Simulation summary

When Ga₃PAs₂ in P3m1, No. 156 is calculated with GW (G₀W₀@PBE), the calculated Eg is 1.33 eV. We ran HSE06@PBE on GeSi₅N₈ in Pm, No. 6 (+1% uniaxial strain along [010]) and found that its calculated Eg is 5.29 eV. We ran mBJ on H-LaBO₃ in P2₁/m, No. 11 (+1% uniaxial strain along [001]) and found that its calculated Eg is 4.25 eV. When cubic LiI (at 4 GPa) is calculated with B3LYP, the calculated Eg is 5.90 eV. In experiments on LiI (Fm-3m) at ambient pressure, the band gap is 6.0 eV. When Ru₂N in R-3m, No. 166 is calculated with SCAN, the calculated Eg is 0.00 eV. We ran r2SCAN+D4 on GaAl₃P₄ in P-43m, No. 215 (+1.6% biaxial strain in the (111) plane, other dimensions held) and found that its calculated Eg is 1.86 eV. We ran optB88-vdW on Ge₃Sc₂Se₃Te₃ in C2/m, No. 12 and found that its calculated Eg is 0.00 eV. We ran r²SCAN on Cu₃ScSe₃ in R-3, No. 148 (at 10 GPa) and found that its calculated Eg is 0.95 eV. When Sn₂ZnNi in P-3m1, No. 164 (-3% biaxial strain in the (0001) plane) is calculated with GGA-PBEsol, the calculated Eg is 0.00 eV. When a sheet of MoSSe is calculated with LDA, the calculated Eg is 1.50 eV. When TaLuO₄ in P-4m2, No. 115 (at 5 GPa) is calculated with TPSS, the calculated Eg is 2.20 eV. We ran GGA-PBEsol on CdSO₄ in Cmcm, No. 63 and found that its calculated Eg is 3.00 eV. When Nb₅TaC₂N₄ in C2/m, No. 12 is calculated with WC, the calculated Eg is 0.00 eV. We ran GW (G₀W₀@LDA) on Tl₂BrI in P4/mmm, No. 123 and found that its calculated Eg is 2.47 eV. When Pb4S2SeTe in C2/m is calculated with GGA-PBE, the calculated Eg is 0.52 eV. When M-type TaYO₄ is calculated with GGA-PBE, the calculated Eg is 4.05 eV. Experimentally, it has a band gap of 5.0 eV (transmittance). We ran HSE on wurtzite MgTe in P6₃mc, No. 186 (-1% biaxial strain in the (0001) plane) and found that its calculated Eg is 3.15 eV. In experiments on unstrained MgTe (β, wurtzite, P63mc), the band gap is 3.49 eV (direct). When Sn₂Rb₂H₅Br in P4/mmm, No. 123 (at 4 GPa) is calculated with optB86b-vdW, the calculated Eg is 0.00 eV. We ran HSE06@PBE on fluorite CdF₂ in Fm-3m, No. 225 (-3.6% biaxial strain in the (001) plane, other dimensions held) and found that its calculated Eg is 5.36 eV. When unstrained CdF2 (Fm-3m) is measured, the band gap is 8.0 eV (approximate). We ran GGA-PBEsol on AlGaInAs₃ in P3m1, No. 156 (+3.6% shear strain between [0001] and [11-20]) (remark: doubtful: the gap is so narrow that the bands may be crossed or inverted) and found that its calculated Eg is 0.12 eV. When B1 CsH is calculated with GW (G₀W₀@PBE), the calculated Eg is 4.17 eV. Experimentally, it has a band gap of 4.4 eV (at zero pressure). When Zr₄CaO₈ in R-3m, No. 166 (on the lattice of CaTi4O8) is calculated with GGA-PBEsol, the calculated Eg is 0.00 eV. We ran GGA-PBE on Ni₃Co₃FePt in P4mm, No. 99 and found that its calculated Eg is 0.00 eV. When La5LuO9 in P3m1 is calculated with HSE06@PBE, the calculated Eg is 5.81 eV. When SnCdNa₂Te₄ in I-42m, No. 121 is calculated with GGA-PBEsol, the calculated Eg is 0.20 eV. When VTaS₅ in Pmm2, No. 25 (+0.75% shear strain between [100] and [010]) is calculated with optB88-vdW, the calculated Eg is 0.00 eV. We ran SCAN on TiBaS₃ in Amm2, No. 38 and found that its calculated Eg is 0.30 eV. Experiment gives TiBaS3 (hexagonal room-temperature phase, P63cm) a band gap of 0.3 eV (300 K, scanning tunnelling spectroscopy). We ran GW (G₀W₀@PBEsol) on GeSiN₂O in Cm, No. 8 (-2.4% biaxial strain in the (001) plane) and found that its calculated Eg is 6.09 eV. When Cu3TeS3Cl in R3m (-2.4% biaxial strain in the (10-10) plane) is calculated with LAK, the calculated Eg is 0.99 eV. We ran WC on In₂TeS in Ima2, No. 46 (at 1 GPa) and found that its calculated Eg is 0.00 eV. We ran mBJ on Ge5Si in P3m1 (+2% biaxial strain in the (0001) plane, other dimensions held) and found that its calculated Eg is 0.57 eV. When pyrite-type RuS₂ in Pa-3, No. 205 (+1.5% biaxial strain in the (001) plane, other dimensions held) is calculated with GGA-PBEsol, the calculated Eg is 0.48 eV. In experiments on unstrained RuS2 (Pa-3), the band gap is 1.3 eV (indirect).